Formula; Space group; System; Method; Remark; Result; measured
cubic Ba2Se6SnTi; Fm-3m; -; v2-sregTM; doubtful; density of states within about 0.2 eV of the Fermi level 0.361 states/eV per atom; -
tetragonal MgSr2Zn; P4/mmm; -; vdW-DF2; -; "density of states within about 0.2 eV of the Fermi level 0.748 states/eV per atom; mean Fermi velocity 4.122 10⁵ m/s; shear modulus (Hill average) 12.97 GPa; Young's modulus (Hill average) 32.00 GPa; elastic constant C11 34.70 GPa; elastic constant C12 11.78 GPa"; -
cubic CdPdRhZn; F-43m; on the lattice of MgRhPdZn; HSE06; -; density of states within about 0.2 eV of the Fermi level 0.138 states/eV per atom; -
cubic GaV3; Pm-3n; on the lattice of Nb3Ga; mBEEF; -; "density of states within about 0.2 eV of the Fermi level 1.254 states/eV per atom; spin polarisation near the Fermi level -26.57 %; largest spin moment on one atom 0.797 μB"; -
hexagonal HfPV; P-62m; -; r²SCAN; -; "density of states within about 0.2 eV of the Fermi level 0.315 states/eV per atom; spin polarisation near the Fermi level -27.70 %; largest spin moment on one atom 1.296 μB"; -
rhombohedral LaFeO3; R-3c; -; vdW-DF-C09; -; "density of states within about 0.2 eV of the Fermi level 0.639 states/eV per atom; spin polarisation near the Fermi level -49.76 %; largest spin moment on one atom 3.028 μB"; LaFeO3 (orthorhombic perovskite, Pnma): ordered moment = 4.6 μB (for Fe)
hexagonal CrO2Sn; P6_3/mmc; +0.75% biaxial strain in the (11-20) plane; LDA; doubtful: the average over energy may be far from the value at the Fermi level itself, and can even change the other way; "density of states within about 0.2 eV of the Fermi level 0.151 states/eV per atom; spin polarisation near the Fermi level 34.22 %"; -
tetragonal Al2CuLaZn; I-4m2; -; r²SCAN+D4; -; density of states within about 0.2 eV of the Fermi level 0.398 states/eV per atom; -
LaZn3Al; I4mm; -; rMS-RPBEl; -; density of states within about 0.2 eV of the Fermi level 0.424 states/eV per atom; -
rhombohedral P2TiY; R-3m; -; r²SCAN+SOC; -; "density of states within about 0.2 eV of the Fermi level 0.538 states/eV per atom; mean Fermi velocity 4.230 10⁵ m/s"; -
TaNb3W2C3; P3m1; -; LDA; -; density of states within about 0.2 eV of the Fermi level 0.394 states/eV per atom; -
merenskyite (PdTe2); -; +2% uniaxial strain along [11-20], other dimensions held; PBEsol; -; "density of states within about 0.2 eV of the Fermi level 0.485 states/eV per atom; mean Fermi velocity 6.494 10⁵ m/s; energy relative to the unstrained cell 3.584 meV/atom; uniaxial stress, positive in tension 2.407 GPa"; -
C54 Si2Ti; -; +1.2% uniaxial strain along [100]; optB86b-vdW; -; density of states within about 0.2 eV of the Fermi level 0.371 states/eV per atom; -
orthorhombic La2Mg; Cmcm; +0.5% biaxial strain in the (001) plane; MS1; -; density of states within about 0.2 eV of the Fermi level 1.115 states/eV per atom; -
Mo2Ti3Mn; R-3m; on the lattice of Ta2Ti3Mn; SCAN+rVV10; -; density of states within about 0.2 eV of the Fermi level 0.981 states/eV per atom; -
RePt8; I4/mmm; -; PBEsol; -; density of states within about 0.2 eV of the Fermi level 1.249 states/eV per atom; -
monoclinic Au5Ta; C2/m; at 12 GPa; HISS+SOC; -; density of states within about 0.2 eV of the Fermi level 0.277 states/eV per atom; -
CaAgCuSi2; I-4m2; at 6 GPa; HSE06; -; density of states within about 0.2 eV of the Fermi level 0.239 states/eV per atom; -
trigonal CCuS2Ta2; P3m1; -; TPSS; -; density of states within about 0.2 eV of the Fermi level 0.228 states/eV per atom; -
hexagonal AlCu2Ti; P6_3/mmc; -; HSE06; -; density of states within about 0.2 eV of the Fermi level 0.278 states/eV per atom; -
Ta2NbWRu2; Cmmm; -3% uniaxial strain along [001]; optB88-vdW; -; density of states within about 0.2 eV of the Fermi level 0.704 states/eV per atom; -
tetragonal CuRh3; P4/mmm; -; r²SCAN; -; "density of states within about 0.2 eV of the Fermi level 0.988 states/eV per atom; mean Fermi velocity 3.991 10⁵ m/s; Drude plasma energy (mean over directions) 6.498 eV; Drude plasma energy (in the basal plane) 6.887 eV; Drude plasma energy (along c) 5.639 eV; resistivity times mean free path, ρλ (mean over directions) 6.296 10⁻¹⁶ Ω m²"; -
orthorhombic AlAsGaN; P222_1; -2% biaxial strain in the (010) plane; PBEsol; doubtful: the average over energy may be far from the value at the Fermi level itself, and can even change the other way; density of states within about 0.2 eV of the Fermi level 0.193 states/eV per atom; -
Zr2WIn; P4/mmm; -; r²SCAN; -; "density of states within about 0.2 eV of the Fermi level 0.521 states/eV per atom; mean Fermi velocity 4.477 10⁵ m/s; shear modulus (Hill average) 53.05 GPa; Young's modulus (Hill average) 139.9 GPa; elastic constant C11 211.2 GPa; elastic constant C12 101.5 GPa"; -